DFT results

[r2SCAN meta-GGA] Ga6Te2SSe3, sheet (remark: doubtful): E_vac − E_CBM = 3.45 eV
[DFT (PBEsol)] ordered GaP0.25As0.25Sb0.5 (010) surface (#8), slab thickness = 8.3 Å: E_vac − E_CBM = 4.06 eV
[PW91] zinc-blende ZnTe (110) surface, slab thickness = 6.4 Å: E_vac − E_CBM = 3.73 eV; vs lab value: ZnTe (cubic, F-43m): electron affinity 3.53 eV (298 K)
[PBE0@PBE] tetragonal rutile SnO2 (100) surface, slab thickness = 11.9 Å: E_vac − E_CBM = 6.01 eV; vs lab value: SnO2 (rutile, P42/mnm): electron affinity 4.5 eV (approximate, from conduction band minimum versus vacuum)
[r2SCAN meta-GGA] Cs2NF (Imm2), (100) surface, 7.4 Å film: E_vac − E_CBM = 3.32 eV
[DFT (PBEsol)] Li2NbBiO6 (lithium niobium bismuth oxide) (#148), (11-20) facet, slab thickness = 10.4 Å: E_vac − E_CBM = 6.26 eV
[PBE0@PBE] PbSnO2 (P4/nmm), sheet, 1 layer (remark: doubtful): E_vac − E_CBM = 1.28 eV
[HSEsol] KO3Br (R3m), (11-20) surface, 11.8 Å film: E_vac − E_CBM = 2.13 eV
[DFT (PBEsol)] Pb6SSe2Te3 (C2/m), (010) surface, 13.2 Å film: E_vac − E_CBM = 4.02 eV
[DFT (PBE)] Pb2SO, sheet: E_vac − E_CBM = 2.84 eV
[DFT (PBE)] AlIn2As2Sb (11-20) surface (#156), slab thickness = 6.5 Å: E_vac − E_CBM = 4.57 eV
[PBE+D3] MgZnSe2 (R3m), (11-20) surface, 6.2 Å film: E_vac − E_CBM = 3.25 eV
[DFT (PBE)] β-Ga2O3 (C2/m), (100) surface, 6.0 Å film: E_vac − E_CBM = 4.94 eV; vs lab value: electron affinity 4 eV (single crystal, (100) face, photoemission spectroscopy)
[HSE06@PBE] Li4PH (001) surface (#88), slab thickness = 6.0 Å: E_vac − E_CBM = 1.56 eV
[PBE+D3(BJ)] GaS (gallium sulfide) (#160), sheet, 2L: E_vac − E_CBM = 3.84 eV
[DFT-LDA] CuPt-type In0.5Ga0.5As (11-20) surface, slab thickness = 10.6 Å: E_vac − E_CBM = 4.23 eV